PdSn4 (Ccce) | WC (remark: doubtful: it includes the strain energy of another functional's geometry) | enthalpy of formation: -0.3 eV atom⁻¹ [experiment: formation enthalpy -135 kJ/mol]
GaF3 (R-3c), neutral Ga interstitial, 32-atom cell, F-rich | rSCAN (remark: doubtful: it includes the strain energy of another functional's geometry) | formation enthalpy: 16.1 eV
BiSb3S2Te4(010) slab (Cm), 8.3 Å film | DFT (LDA) | electron affinity: 4.3 eV
In2GaTe3 (Immm), neutral Te antisite on the In site, 30-atom cell | DFT-PBE | density of states within about 0.4 eV of the Fermi energy: 0.429 states/eV per atom
TaNbN (P4/nmm), neutral N interstitial, 24-atom cell | DFT-PBE | density of states within about 0.4 eV of the Fermi energy: 0.484 states/eV per atom
SiC (silicon carbide) (Imm2), B replacing C, under +2.25% of biaxial strain in the (110) plane, 1 in 16 | DFT-PBE | a: 3.095 Å | lattice constant b: 3.166 Å | lattice constant c: 4.478 Å | avg. dopant–NN distance (4 neighbors): 1.968 Å | change in average atomic volume: 0.493 %
rutile SnO2 (P42/mnm), (001) surface, 8.0 Å film | DFT-PBE | electron affinity: 5.8 eV [experiment: SnO2 (P42/mnm): electron affinity 4.45 eV]
TiMoN2 (P-6m2) | DFT-PBE | lowest ω_opt(Γ) (< 0 if imaginary): 234.1 cm-1